In the lab, unstrained SnSe (Pnma) shows a smallest direct gap of 1.3 eV (bulk). GLLB-SC predicts that α-SnSe (Pnma) (+1.2% biaxial strain in the (100) plane) has a calculated smallest direct gap of 1.352 eV. revPBE predicts that Ba₂SnTiO₆ (Fm-3m, #225) has a calculated smallest direct gap of 2.541 eV. HSE06@PBE gives ordered Hf₀.₅Zr₀.₅GeO₄ (I-4, #82) a calculated smallest direct gap of 5.931 eV. mBJ predicts that ordered In₀.₂₅Ga₀.₃₇₅Al₀.₃₇₅N (Pm, #6) ((001) in-plane biaxial strain of -2%) has a calculated smallest direct gap of 1.902 eV. HSE06@PBE gives GeSi₂O₆ (C222, #21) (ε_[001] = +0.8%, uniaxial) a calculated smallest direct gap of 6.370 eV. HSE06@PBE predicts that Cs2SiF6 (Fm-3m) (at 5 GPa) has a calculated smallest direct gap of 10.40 eV. HSE06@PBE predicts that CdZn₂S₃ (P3m1, #156) has a calculated smallest direct gap of 2.664 eV. LDA predicts that HgZnTe2 (P3m1) (+1.5% biaxial strain in the (0001) plane) has a calculated smallest direct gap of 0.178 eV. Experiment gives Al0.5Ga1.5O3 (alloy, monoclinic beta, C2/m) a band gap of 5.15 eV (film, XPS energy loss onset). PBE0@PBE gives ordered Al₀.₅Ga₁.₅O₃ (Cm, #8) ((010) in-plane biaxial strain of +2%) a calculated smallest direct gap of 5.016 eV. HSE06@PBE gives lanthanum yttrium oxide (LaYO₃) (P3m1, #156) (10 GPa) a calculated smallest direct gap of 6.176 eV. AM05 gives SnSi₅ (P3m1, #156) (+2.4% (0001) biaxial strain, out-of-plane dimension fixed) a calculated smallest direct gap of 0.263 eV. Experiment gives LaAlO3 (R-3c) a band gap of 5.6 eV (single crystal, optical measurement). PBE predicts that lanthanum aluminate (LaAlO₃) (I4/mcm, #140) has a calculated smallest direct gap of 3.678 eV. HSE06@PBE gives ordered GeS₀.₂₅Se₀.₅Te₀.₂₅ (Pm, #6) ((001) in-plane biaxial strain of -1%) a calculated smallest direct gap of 1.148 eV. Experiment gives SiC (F-43m) a smallest direct gap of 6.0 eV (cubic, 300 K). r2SCAN gives beta-silicon carbide a calculated smallest direct gap of 5.061 eV. In experiments on unstrained ZnS (4H, P63mc), the band gap is 3.85 eV. HSE06@PBE gives 4H-ZnS (P63mc) (+1.5% biaxial strain in the (0001) plane) a calculated smallest direct gap of 3.457 eV. As measured, KCl (Fm-3m) has a band gap of 8.7 eV. PBEsol predicts that potassium chloride (KCl) has a calculated smallest direct gap of 5.092 eV.